Calculated properties

trigonal PtVS₂Se₂ in P-3m1, biaxial ε∥ = -0.8%, (0001) plane by PBE+D3(BJ) => atomic volume 18.6 Å³/atom
monoclinic Nb₃Ti₂N₅ in C2/m by PET-MAD-S 1.6 (machine-learned potential) => atomic volume 10.3 Å³/atom
α-PbO2-type tin dioxide by DFT (r2SCAN) => atomic volume 11.9 Å³/atom [experimental value: SnO2 (P42/mnm): volume = 11.91 Å³/atom (diffraction)]
cubic silver metavanadate in Fd-3m by PET-MAD-S 1.6+D3(BJ) (machine-learned potential) => atomic volume 11.8 Å³/atom [experimental value: AgVO3 (C2/c): volume = 14.08 Å³/atom (diffraction)]
trigonal AlMoTiC in P-3m1, 4 GPa by PET-OMat-S (machine-learned potential) => atomic volume 13.3 Å³/atom
rhombohedral Zn₄SSe₃ in R3m by optB88-vdW => atomic volume 22.4 Å³/atom
trigonal selenium in P3₁21, biaxial ε∥ = +1%, (0001) plane by PET-MAD-S 1.6+D3(BJ) (machine-learned potential) (remark: doubtful: it relaxed to a cell whose proportions differ from the given one's by over 8%) => atomic volume 28.1 Å³/atom [experimental value: unstrained Se (P3121): volume = 26.10 Å³/atom (diffraction)]
trigonal Mn₂CaTe₃ in P-3m1 by DFT (PBEsol) (remark: not the ground state) => atomic volume 25.4 Å³/atom
β-NaFeO2-type magnesium silicon nitride, biaxial ε∥ = -1%, (010) plane by MACE-MPA-0 (machine-learned potential) => atomic volume 10.7 Å³/atom
tetragonal TiCrN₂ in P4/mmm by MACE-MPA-0 (machine-learned potential) => atomic volume 8.8 Å³/atom
orthorhombic In₄Mo in Immm, 2 GPa by PET-OMat-S (machine-learned potential) => atomic volume 23.8 Å³/atom
TiTaNbN3 in Imm2 by DFT (PBEsol) => atomic volume 10.1 Å³/atom